Simulation summary

rVV10 run on WTaS3Se in P3m1, neutral S-on-Ta antisite (next to 6 S), 36-atom cell, from the pure elements finished: formation energy = 5.05 eV
PBEsol run on GaLiSe2 in I-42d, (110)-oriented surface, 10.4 Å thick film finished: theoretical band gap = 2.30 eV [observed: bulk GaLiSe2 (I-42d): band gap 3.4 eV (powder, optical band gap)]
PBEsol run on PdSe2 in Pa-3, (001) surface, 6.2 Å film (remark: doubtful) finished: density of states within about 0.2 eV of the Fermi level = 0.301 states/eV per atom
PET-OMAD-S (machine-learned potential) run on TiHf2C3 in P-3m1, (10-10)-oriented surface, 8.3 Å thick film finished: surface energy = 3.81 J/m²
LDA run on SnGeSSe in Pmc21 finished: lowest optical phonon at the zone centre (negative if imaginary) = 41.95 cm⁻¹
PBEsol run on AlGaInN3 in P3m1, neutral Al on the Ga site (site 2 of 2), 36-site supercell finished: mean outward shift of the defect site's first shell of neighbours = -0.045 Å, largest shift of a host atom = 0.055 Å
PBEsol run on NbTaC2 in P4/mmm, (110)-oriented surface, 6.7 Å thick film finished: work function = 3.57 eV
r2SCAN run on BiSnCuAu in P3m1 finished: density of states within about 0.2 eV of the Fermi level = 0.435 states/eV per atom
MACE-MPA-0 (machine-learned potential) run on D019 GaTi3 in P63/mmc, W atom occupying a Ti lattice site, 1 out of 18 finished: substitution energy = 0.22 eV
PBE+D3(BJ) run on PtSnZr2S8 in C2/m finished: hole mass (harmonic mean over directions) = 0.523 m_e
PBEsol run on Co2Hf3Ge3 in Cmcm, (001)-oriented surface, 13.2 Å thick film finished: surface energy = 1.92 J/m²
PBE run on Sn2GePb in P3m1 finished: density of states within about 0.2 eV of the Fermi level = 0.208 states/eV per atom, mean Fermi velocity = 4.061 10⁵ m/s
r2SCAN run on NaRbF2 in P4/mmm, (110)-oriented surface, 13.2 Å thick film finished: ionization potential = 5.86 eV
r2SCAN run on B27 TiSi, neutral vacancy on the Ti sublattice, 32-atom simulation cell, Si-rich chemical potentials finished: formation energy = 1.84 eV
PET-OMAD-S+D3(BJ) (machine-learned potential) run on SnSiO4 in Pmn21, (100)-oriented surface, 7.4 Å thick film finished: surface energy = 1.98 J/m²
PET-OMAD-S (machine-learned potential) run on TiPdSi2 in Pmn21 finished: lowest optical phonon at the zone centre (negative if imaginary) = 96.80 cm⁻¹